{"formula": "tetragonal thallium cobalt chloride Tl₃CoCl₅", "sg": "I4/mcm, No. 140", "xc": "HSE06", "computed maximum bandgap in the neighbourhood of the Fermi energy [eV]": 3.623, "computed E_gap (HOMO-LUMO) [eV]": 3.623, "largest on-site spin moment [μB]": 2.635}
{"formula": "orthorhombic Cu₂CdSiS₄", "sg": "Pmn2₁, No. 31", "case": "tellurium dopant on a sulfur site (Te_S) (site 2 of 3), 1-in-16 replacement", "xc": "HSE06", "computed maximum bandgap in the neighbourhood of the Fermi energy [eV]": 2.007, "computed E_gap (HOMO-LUMO) [eV]": 2.007, "experiment": "undoped Cu2CdSiS4 (Pmn21): optical gap 2.52 eV (at an unstated temperature, by diffuse reflectance spectroscopy)"}
{"formula": "Mg3Nb6O11", "sg": "P-3m1", "xc": "DD-RSH-CAM", "computed maximum bandgap in the neighbourhood of the Fermi energy [eV]": 1.567, "computed E_gap (HOMO-LUMO) [eV]": 1.567}
{"formula": "triclinic Li₃VOF₅", "sg": "P1, No. 1", "xc": "DD-RSH-CAM", "remark": "doubtful", "computed maximum bandgap in the neighbourhood of the Fermi energy [eV]": 9.419}
{"formula": "triclinic vanadium silver oxide V₂AgO₆", "sg": "P1̄, No. 2", "xc": "r2SCAN0", "remark": "doubtful", "computed maximum bandgap in the neighbourhood of the Fermi energy [eV]": 3.030}
{"formula": "YIn6GaN8", "sg": "P-42m", "xc": "r2SCAN+rVV10", "computed maximum bandgap in the neighbourhood of the Fermi energy [eV]": 0.720, "computed E_gap (HOMO-LUMO) [eV]": 0.720}
{"formula": "CsCl-type CsAu", "sg": "Pm-3m", "case": "Cu substituting for Au, 1 in 16", "xc": "rev-vdW-DF2", "computed maximum bandgap in the neighbourhood of the Fermi energy [eV]": 0.838, "computed E_gap (HOMO-LUMO) [eV]": 0.838, "experiment": "undoped CsAu (Pm-3m): optical gap 2.5 eV (strong excitonic absorption threshold, weaker absorption at lower energies, optical absorption)"}
{"formula": "monoclinic indium titanium fluoride In₂TiF₆", "sg": "C2/m, No. 12", "case": "chlorine dopant on a fluorine site (Cl_F) (site 1 of 2), 1-in-18 replacement", "xc": "vdW-DF3-opt1", "computed maximum bandgap in the neighbourhood of the Fermi energy [eV]": 1.636, "computed E_gap (HOMO-LUMO) [eV]": 1.636}
{"formula": "Ga5AlP2Sb4", "sg": "P1", "case": "neutral P-on-Sb antisite (next to 4 Ga), 24-atom cell", "xc": "SOGGA11", "computed maximum bandgap in the neighbourhood of the Fermi energy [eV]": 0.358, "computed E_gap (HOMO-LUMO) [eV]": 0.358}
{"formula": "Ge₂PtS₂Te₂", "case": "free-standing 2D crystal", "xc": "HISS", "computed maximum bandgap in the neighbourhood of the Fermi energy [eV]": 1.721, "computed E_gap (HOMO-LUMO) [eV]": 1.721}
{"formula": "hexagonal zirconium(IV) sulfide", "sg": "P6₃mc, No. 186", "case": "yttrium dopant on a zirconium site (Y_Zr), 1-in-8 replacement", "xc": "HSE06+D3(BJ)", "computed maximum bandgap in the neighbourhood of the Fermi energy [eV]": 1.499, "computed E_gap (HOMO-LUMO) [eV]": 0.000, "experiment": "ZrS2 (P-3m1): band gap 1.68 eV (n-type)"}
{"formula": "CaIrO3-type sodium zinc fluoride", "xc": "HSE06", "computed maximum bandgap in the neighbourhood of the Fermi energy [eV]": 6.687, "computed E_gap (HOMO-LUMO) [eV]": 6.687}
{"formula": "tetragonal manganese zinc chromium sulfide MnZnCr₄S₈", "sg": "I4̄m2, No. 119", "xc": "r2SCAN50", "computed maximum bandgap in the neighbourhood of the Fermi energy [eV]": 4.834, "computed E_gap (HOMO-LUMO) [eV]": 4.834, "largest on-site spin moment [μB]": 4.558}
{"formula": "RbLiTeCl6", "sg": "P312", "case": "neutral Cl vacancy, 27-atom cell", "xc": "DD-PBE0", "computed maximum bandgap in the neighbourhood of the Fermi energy [eV]": 3.222, "computed E_gap (HOMO-LUMO) [eV]": 3.222, "total magnetic moment per cell [μB]": 1, "largest on-site spin moment [μB]": 0.543}
{"formula": "monoclinic lutetium zinc oxide Lu₂ZnO₄", "sg": "C2/m, No. 12", "case": "neutral vacancy on the oxygen sublattice (V_O) (site 3 of 4), calculated in a cell of 28 atoms", "xc": "HISS", "computed maximum bandgap in the neighbourhood of the Fermi energy [eV]": 3.457, "computed E_gap (HOMO-LUMO) [eV]": 3.457}
{"formula": "tetragonal Sr₅SSe₄", "sg": "I4/mmm, No. 139", "xc": "GW (G0W0 from r2SCAN)", "computed maximum bandgap in the neighbourhood of the Fermi energy [eV]": 3.609, "computed E_gap (HOMO-LUMO) [eV]": 3.609}